Simulation summary

Crystal	Space group	System	Method	Result	lab value
ScNiO$_{3}$	R3	-	r2SCAN+U+rVV10	site magnetic moment (max.) 1.56 μ_B; spontaneous magnetization 0.23 T; energy advantage of parallel spin alignment over the best alternative arrangement 12.5 meV per magnetic atom	-
Sb	Pm-3m	-	r2SCAN+rVV10	volumetric mass density 6.99 g/cm3; signed distance to the hull of all other phases (positive above) 44 meV/atom; atomisation energy per atom 2.75 eV/atom; total DOS at the Fermi energy 0.46 per eV per atom	Sb (R-3m): cohesive energy = 2.7 eV per atom (sublimation energy); Sb (rhombohedral, R-3m): density = 6.6 g/cm³
CaCo3O6	P-6	-	r2SCAN+U	volume 9.3 Å³/atom	-
beta-Cu2P2O7	C2/m	-	r2SCAN	site magnetic moment (max.) 0.71 μ_B; spontaneous magnetization 0.00 T; energy advantage of parallel spin alignment over the best alternative arrangement -21 meV per magnetic atom	-
Os$_{3}$Ni$_{2}$Hf$_{3}$B$_{2}$	P2/m	-	r2SCAN	net magnetic moment μ 0.00 Bohr magnetons per atom	-
ReNiP	Pnma	-	r2SCAN	volumetric mass density 12.84 g/cm3; atomisation energy per atom 5.47 eV/atom; total DOS at the Fermi energy 0.35 per eV per atom	-
AlLiSiO$_{4}$	Pc	-	PBE	volume 11.9 Å³/atom	AlLiSiO4 (Pna21): volume = 11.54 Å³/atom (diffraction)
ZnS2O7	P21	gap: HSE06, wavelength: 589, thickness: 500	an independent-particle absorption spectrum (r2SCAN, shifted to HSE06's gap)	calculated blueshift of the optical absorption onset from the electronic band gap 0.94 eV; refractive index n (λ = 589 nm) 1.61; optical anisotropy Δn (589 nm) 0.012	-
GaTlSe$_{2}$	I4/mcm	-	PBE	net magnetic moment μ 0.00 Bohr magnetons per atom	-
TlAs$_{4}$O$_{6}$F	P1	-	rev-vdW-DF2	volume 18.1 Å³/atom	-
MoWGdB$_{6}$	Pmma	-	r2SCAN	volume 10.0 Å³/atom	-
Ag$_{2}$CaGe$_{2}$	I4/mmm	-	r2SCAN	formation energy -0.32 eV/atom	-